First-principles data

Calculations on Bi1 Na1 O6 Sc2 [R3] with DD-r2SCANH yield a calculated smallest direct gap of 3.707 eV.
With HSE06, we obtain for O4 Pb1 Sr2 [I4/mmm] (lattice fixed to that of Sr2SnO4) a calculated smallest direct gap of 3.758 eV. Measurements on unstrained O4 Pb1 Sr2 (orthorhombic Pbam) find a band gap of 1.75 eV (powder, 300 K, UV-Vis diffuse reflectance).
Calculations on Ag2 K1 Rb1 Te2 [P-3m1] with TASK yield a calculated smallest direct gap of 1.626 eV.
With r²SCAN, we obtain for ilmenite-type ZnGeO3 (applied [0001]–[1-100] shear of +0.75%) a calculated smallest direct gap of 3.277 eV.
Calculations on Hf1 I6 Ru1 [P-31m] with B1WC yield a calculated smallest direct gap of 2.397 eV.
With r²SCAN, we obtain for Cd2 P2 Sr1 [P-3m1] a calculated smallest direct gap of 1.219 eV. Measurements on it find a band gap of 1.29 eV (a direct gap, at 298 K, by photoluminescence, on a powder).
Calculations on Lu1 Nb1 O4 [P2/c] with HSE06 yield a calculated smallest direct gap of 5.224 eV.
Calculations on α-cristobalite GeO2 [P41212] (-1.6% uniaxial strain along [110]) with HSE06 yield a calculated smallest direct gap of 5.333 eV and a hole mass (harmonic mean over directions) of 2.600 m_e. In the lab, unstrained GeO2 (rutile, P42/mnm) shows a band gap of 4.6 eV.
With mTASK, we obtain for Cs2SnCl2At2 [I4/mmm] (at 0.5 GPa) a calculated smallest direct gap of 2.459 eV.
With HSE03, we obtain for Pt1 Se6 Sn1 Zr1 [P3m1] a calculated smallest direct gap of 1.294 eV.
With PBEsol+D3, we obtain for Cd2 Hg2 Mg1 Te5 [R3m] a calculated smallest direct gap of 0.345 eV.
Calculations on NiAs-type MgTe (+4.5% biaxial strain in (0001), no Poisson relaxation) with HSE06 yield a calculated smallest direct gap of 1.771 eV, a hole mass (harmonic mean over directions) of 0.277 m_e, an energy relative to the unstrained cell of 37.16 meV/atom and a mean in-plane stress, positive in tension of 4.603 GPa. When unstrained MgTe (F-43m) is measured, the band gap is 3.5 eV (quoted in the Experimental column of Table 1).